DFT results

D022 TiAl3 [I4/mmm], at 3 GPa by rVV10 (remark: without LO-TO splitting) → highest phonon wavenumber at q = 0 (without LO–TO splitting) 364 cm⁻¹
delafossite CuGaO2 [R-3m, rhombohedral] by DFT-PBEsol (remark: without LO-TO splitting) → highest phonon wavenumber at q = 0 (without LO–TO splitting) 705 cm⁻¹ [lab value: highest zone-centre phonon = 729 cm⁻¹ (rhombohedral delafossite, Raman spectroscopy)]
CsCl-type PdCu by DFT-PBE (remark: without LO-TO splitting) → highest phonon wavenumber at q = 0 (without LO–TO splitting) 210 cm⁻¹
YScInN3 [P3m1] by PET-OMAD-S (machine-learned potential) (remark: without LO-TO splitting) → highest phonon wavenumber at q = 0 (without LO–TO splitting) 600 cm⁻¹
MgAgSb [F-43m] by PET-OMAD-S (machine-learned potential) (remark: without LO-TO splitting) → highest phonon wavenumber at q = 0 (without LO–TO splitting) 178 cm⁻¹
HfNbC2 [P4/mmm, tetragonal] by DFT-PBEsol (remark: without LO-TO splitting) → highest phonon wavenumber at q = 0 (without LO–TO splitting) 629 cm⁻¹
TiMoN [P3m1, trigonal] by PET-OMat-S (machine-learned potential) (remark: without LO-TO splitting) → highest phonon wavenumber at q = 0 (without LO–TO splitting) 577 cm⁻¹
YLi2B2C [I4/mmm, tetragonal] by DFT-PBEsol (remark: without LO-TO splitting) → highest phonon wavenumber at q = 0 (without LO–TO splitting) 1404 cm⁻¹
Pt2Si [I4/mmm] by DFT-PBEsol (remark: without LO-TO splitting) → highest phonon wavenumber at q = 0 (without LO–TO splitting) 341 cm⁻¹
IrCuIn2 [P4/mmm, tetragonal] by PET-OMAD-S (machine-learned potential) (remark: without LO-TO splitting) → highest phonon wavenumber at q = 0 (without LO–TO splitting) 198 cm⁻¹
zinc blende AlAs [F-43m, cubic], +0.75% (110) biaxial strain by r²SCAN+D3(BJ) (remark: without LO-TO splitting) → highest phonon wavenumber at q = 0 (without LO–TO splitting) 361 cm⁻¹ [lab value: unstrained AlAs (zinc blende, F-43m): highest zone-centre phonon = 363 cm⁻¹ (Raman)]
SrPd2Si2 [I4/mmm, tetragonal] by DFT-PBEsol (remark: without LO-TO splitting) → highest phonon wavenumber at q = 0 (without LO–TO splitting) 314 cm⁻¹
WVN2 [P-6m2, hexagonal] by DFT-PBEsol (remark: without LO-TO splitting) → highest phonon wavenumber at q = 0 (without LO–TO splitting) 638 cm⁻¹
AuAg2Sn [P-3m1, trigonal] by DFT-PBEsol (remark: without LO-TO splitting) → highest phonon wavenumber at q = 0 (without LO–TO splitting) 163 cm⁻¹
CdZnTe2 [R3m, rhombohedral] by PET-OMAD-S (machine-learned potential) (remark: without LO-TO splitting) → highest phonon wavenumber at q = 0 (without LO–TO splitting) 178 cm⁻¹
Au2S [Pn-3m], at 4 GPa by DFT-PBEsol (remark: without LO-TO splitting) → highest phonon wavenumber at q = 0 (without LO–TO splitting) 438 cm⁻¹
CaZn5 [P6/mmm] by DFT-PBEsol (remark: without LO-TO splitting) → highest phonon wavenumber at q = 0 (without LO–TO splitting) 240 cm⁻¹
CdZn3O4 [P-43m] by SevenNet-l3i5 (machine-learned potential) (remark: without LO-TO splitting) → highest phonon wavenumber at q = 0 (without LO–TO splitting) 495 cm⁻¹
antifluorite Mg2Si by DFT-PBEsol (remark: without LO-TO splitting) → highest phonon wavenumber at q = 0 (without LO–TO splitting) 282 cm⁻¹ [lab value: highest zone-centre phonon = 267 cm⁻¹ (at 300 K)]
AlRhCu6 [P-6m2, hexagonal] by DFT-PBEsol (remark: without LO-TO splitting) → highest phonon wavenumber at q = 0 (without LO–TO splitting) 290 cm⁻¹
Ti3WAl2C2 [P3m1, trigonal] by PET-MAD-S 1.6 (machine-learned potential) (remark: without LO-TO splitting) → highest phonon wavenumber at q = 0 (without LO–TO splitting) 633 cm⁻¹
HfZrCN [P4/mmm, tetragonal] by DFT-PBEsol (remark: without LO-TO splitting) → highest phonon wavenumber at q = 0 (without LO–TO splitting) 549 cm⁻¹
Ta2TiCN2 [P-6m2] by PET-MAD-S 1.6 (machine-learned potential) (remark: without LO-TO splitting) → highest phonon wavenumber at q = 0 (without LO–TO splitting) 616 cm⁻¹
AgCd [Pm-3m, cubic] by DFT-PBEsol (remark: without LO-TO splitting) → highest phonon wavenumber at q = 0 (without LO–TO splitting) 138 cm⁻¹